the study of adsorption in HSE06+D4 (starting from r2SCAN's structures) run on AgBaNaO4Si (P212121), (110) surface finished: CO adsorption energy (HSE06+D4) = -0.42 eV
HSE06 run on La2O11Si2Ti2 (C2/m) finished: theoretical E_g (direct) = 3.38 eV
PBEsol run on MoN12Sc2Zr9 (C2/m) finished: mass per unit volume = 7.07 g cm⁻³, energy relative to competing phases = 29 meV/atom, total DOS at the Fermi energy = 0.32 per eV per atom
r2SCAN+rVV10 run on wulfenite (lead molybdate) finished: ΔE_f = -2.01 eV/atom [measured: formation enthalpy = -1053 kJ/mol (298 K, Kubaschewski's thermochemical tables)]